Computed values

## HfZrO4 in P21/c
DFT-PBEsol results
shortest distance from Zr to its first shell of neighbours: 2.094 Å
longest distance from Zr to its first shell of neighbours: 2.102 Å

## epsilon-Bi2O3
SCAN results
calculated smallest direct gap: 2.489 eV
experiment: Bi2O3 (β, tetragonal, P-421c): band gap = 2.58 eV

## HgInGaS4 in Aem2
PET-OMat-S (machine-learned potential) results
formation energy: -0.5 eV per atom

## Sn3Se2Te in Immm, #71
LAK results
remark: doubtful: it includes the strain energy of another functional's geometry
formation energy: -0.2 eV per atom

## CoAlO3 in R-3, #148
DFT-PBE results
calculated band gap: 1.3 eV

## AgCuO in Cmme, #67
DFT-PBEsol results
remark: doubtful
lattice constant b: 7.557 Å
lattice constant c: 3.920 Å

## BaZrNi10 in P6/mmm, -1% biaxial strain in the (0001) plane
CHGNet 0.3.0 (machine-learned potential) results
energy relative to the unstrained cell: 2.087 meV/atom
mean in-plane stress, positive in tension: -2.348 GPa

## ZnIn2S4 in Ama2, #40
DFT-r2SCAN results
formation energy: -0.8 eV per atom

## Sc2ZnSiO6 in P21/c, +0.75% shear strain between [100] and [010]
DFT-PBEsol results
electron effective mass: 2.09 electron masses

## ZrGeSi2O8 in C2/m
GLLB-SC results
calculated band gap: 5.9 eV

## Ag in Fm-3m
EAM (force field) results
bulk modulus: 104 GPa
experiment: bulk modulus = 100.7 GPa (298 K, isothermal)

## TiSnSe4, 2D sheet, biaxial in-plane strain ε = +0.8%
DFT-PBE results
energy relative to the unstrained cell: 0.795 meV/atom
mean in-plane stress, positive in tension: 0.548 N/m

## W2MoVS8 in Pmm2, #25, +1.5% biaxial strain parallel to (010), zero out-of-plane strain
DFT (LDA) results
calculated band gap: 0.0 eV

## ordered Ta0.5Nb0.5MoS4 in Pm, #6
r2SCAN+D3(BJ) results
volume: 19 Å³ per atom

## C11b NbSi2 in I4/mmm, +0.5% biaxial strain in the (001) plane
DFT (LDA) results
density of states within about 0.2 eV of the Fermi level: 0.322 states/eV per atom
mean Fermi velocity: 6.614 10⁵ m/s
energy relative to the unstrained cell: 0.703 meV/atom
mean in-plane stress, positive in tension: 1.853 GPa

## BC2N in Pmm2
DFT (LDA) results
volume: 6 Å³ per atom

## CdSiN2 in P3m1, on the lattice of ZnSiN2
HSEsol results
calculated smallest direct gap: 1.264 eV

## FePbGeTaO6 in F-43m
WC results
volume: 12 Å³ per atom

## ordered InSe0.5S0.5 in Pmn2_1, #31
DFT (LDA) results
remark: doubtful: it includes the strain energy of another functional's geometry
formation energy: -0.5 eV per atom

## MnGa4O7 in Cmcm
PBE+U results
formation energy: -2.2 eV per atom

## Nd2Mn12As7 in P-3, #147
DFT-PBE results
formation energy: -0.3 eV per atom

## PbTiO3 in P4mm, #99, +3.6% equibiaxial strain in (001)
DFT (LDA) results
energy relative to the unstrained cell: 24.71 meV/atom
mean in-plane stress, positive in tension: 9.345 GPa

## Fe3Ni2 in P4/mmm, #123, +1.2% equibiaxial strain in (001)
DFT-PBE results
magnetic moment: 1.8 μB per atom
experiment: unstrained Fe0.6Ni0.4 (alloy, Fm-3m): saturation moment per atom = 1.78 μB (magnetisation)

## Ba2HfTe4 in I4/mmm, #139
RPBE results
volume: 40 Å³ per atom